Crystal  Symmetry  Case  Functional  Remark  Result  experiment
rutile SnO2  P42/mnm  (001) surface, 4.8 Å film  HSE06@PBE  -  computed minimum vertical band gap 2.279 eV  bulk SnO2 (rutile, P42/mnm): band gap = 3.7 eV
ordered Mg3As0.5P1.5  R-3m  -  DFT-PBEsol  -  harmonic mean of the directional hole effective masses 0.504 m_e; G_Hill 37.78 GPa; VRH Young's modulus 93.13 GPa; highest zone-center phonon frequency of the computed cell 377.3 cm⁻¹; Hill-averaged Poisson ratio 0.232; polycrystalline longitudinal elastic wave velocity vl 6.746 km/s  -
SrZrO3  Pnma  (100) surface, 8.7 Å film  DFT-PBEsol  -  valence band maximum below the vacuum level 5.9 eV  -
Mg3CuO4  Pm-3m  -  DFT-r2SCAN  -  unit cell dimension a 4.192 angstrom  -
Ag2Ni3Sn2  C2/m  (001) surface plane, 5.1 Å thick  DFT-r2SCAN  doubtful: it includes the strain energy of another functional's geometry  surface energy 1.2 J m-2  -
α-Ga2O3  R-3c  -  DFT-PBEsol  -  average high-frequency dielectric constant 4.376; n_avg (long-wavelength limit, mean over directions) 2.092; refractive index difference ne − no -0.030  electronic permittivity = 3.69 (α, corundum); Ga2O3 (R-3c): refractive index = 2.01 (film, 269 nm, at 633 nm, spectroscopic ellipsometry)
TiSnO4  I-4m2  (100) surface, 3.8 Å film  DFT-PBE  -  valence band maximum below the vacuum level 7.6 eV  -
B1 CdO  -  (001) surface plane, 9.4 Å thick  DFT (LDA)  doubtful  electronic density of states near the Fermi level (within about 0.2 eV) 0.064 states/eV per atom  -
ordered Zr0.5Ti0.5SSe  P-3m1  neutral Ti vacancy (VTi), calculated in a cell of 24 atoms  DFT (LDA)  -  electronic density of states near the Fermi level (within about 0.4 eV) 0.455 states/eV per atom  -
SbBr3  R-3  -  HSE06@PBE  -  computed largest gap near EF 3.483 eV; computed E_gap (HOMO-LUMO) 3.483 eV  -
GeSi13  R3m  neutral Si vacancy (VSi) (site 10 of 13), calculated in a cell of 42 atoms  DFT-PBE  doubtful  computed E_gap (HOMO-LUMO) 0.000 eV  -
Li7Pb2  Cmmm  neutral Li vacancy (VLi) (site 1 of 6), supercell of 36 atoms, under lead-rich conditions  r²SCAN+rVV10  doubtful: it includes the strain energy of another functional's geometry  defect formation enthalpy ΔHf 0.3 eV  -
Sc2Al  P6_3/mmc  (11-20) surface plane, 4.9 Å thick  DFT-PBE  -  surface energy 1.2 J m-2  -
YAlO3  R32  -  DFT-PBE  -  computed largest gap near EF 4.167 eV; computed E_gap (HOMO-LUMO) 4.167 eV  -
chlorargyrite (AgCl)  -  -  DFT-PBEsol  -  computed minimum vertical band gap 3.208 eV  smallest direct gap = 5.1 eV (roughly, at an unstated temperature, from the absorption edge)
InCu3O2  R-3m  (0001) surface plane, 9.7 Å thick  RPBE  -  electron work function 4.4 eV  -